Formula & Symmetry & Case & Method & Result & experiment \\
\hline
rhombohedral tantalum niobium nitride Ta2NbN3 & R32 & +1.6% biaxial (10-10) strain at constant perpendicular cell length & r²SCAN & total energy per atom referenced to zero strain 14.87 meV atom⁻¹; ⟨σ∥⟩ (tension positive) 13.34 GPa & - \\
paraelectric LiNbO3 & - & - & PBEsol & a-axis lattice constant 5.184 Å; lattice parameter c 13.64 Å; crystal density 4.642 g/cm3; ⟨dNN⟩ 1.972 Å; shortest Nb–X distance (X any atom) 1.979 Å & a = 5.138, c = 13.499 Å (diffraction); LiNbO3 (trigonal, R3c): density = 4.64 g/cm³ (X-ray density) \\